When monoclinic InFeI3 [No. 12] is calculated with rev-vdW-DF2, the largest spin moment on one atom is 3.251 μB.
We ran r2SCAN on L12 MnPt3 (moments aligned ↑↑↓↓) and found that its largest spin moment on one atom is 4.146 μB. Experiment gives MnPt3 (Cu3Au type, Pm-3m) an ordered moment of 3.6 μB (for Mn, 77 K, atomically ordered).
When HoSe [I4/mmm] is calculated with PBEsol, the largest spin moment on one atom is 3.405 μB.
We ran LDA on tetragonal HgCr2O4 [No. 141] and found that its largest spin moment on one atom is 2.955 μB. In the lab, HgCr2O4 (Fd-3m) shows an ordered moment of 1.74 μB (for Cr, assuming a single magnetic phase, at a low temperature, by neutron diffraction, on a polycrystal).
When monoclinic RhMnNi2Se8 [No. 12] is calculated with sX-LDA (remark: not the ground state), the largest spin moment on one atom is 4.353 μB.
We ran HISS on orthorhombic Cd2FeHgTe4 [No. 25] and found that its largest spin moment on one atom is 3.687 μB.
When tetragonal NaMnAsO4 [No. 82] (uud state) is calculated with PBEsol+SOC, the largest spin moment on one atom is 4.320 μB, the largest orbital moment on one atom, in size is 0.001 μB and the energy relative to the parallel start is -6.327 meV per Mn atom.
We ran LDA on UO2Br [Cmcm] (+2.4% uniaxial strain along [100]) and found that its largest spin moment on one atom is 0.979 μB.